At the MACE-MPA-0 (machine-learned potential) level, wurtzite-kesterite ZnAg$_2$SiS$_4$ (-3% [001] uniaxial strain) shows a volume of 21 Å³/atom.

According to LDA, barium trisulfide (Aea2) (+2.4% [010] uniaxial strain) has an energy relative to the unstrained cell of 1.799 meV/atom and a uniaxial stress, positive in tension of 1.014 GPa.

At the HSE06 level, PbSnAg$_2$Br$_6$ (Cm) (-1% (001) biaxial strain) shows a theoretical smallest direct gap of 3.616 eV.

At the r2SCAN level, ScMoN3 (Ama2) (+4.5% biaxial strain in the (100) plane, other dimensions held) shows an energy relative to the unstrained cell of 39.79 meV/atom and a mean in-plane stress, positive in tension of 9.259 GPa.

At the LDA level, Zn$_2$CdO$_3$ (Imm2) (remark: doubtful: the gap is so narrow that the bands may be crossed or inverted) shows a theoretical band gap of 0.1 eV.

At the PBEsol level, nadorite (PbSbO$_2$Cl) shows a volume of 18 Å³/atom. As measured, PbSbO2Cl (Cmcm) has a volume of 18.69 Å³/atom (diffraction).

According to r2SCAN, Be$_2$SrPAs (I4mm) has an elastic Debye temperature of 390.5 K.

According to MACE-MPA-0 (machine-learned potential), Al$_5$In$_2$Sb$_7$ (R3m) (lattice parameters set to In$_2$Ga$_5$Sb$_7$ values) (remark: without LO-TO splitting) has a highest zone-center phonon of 285 cm-1.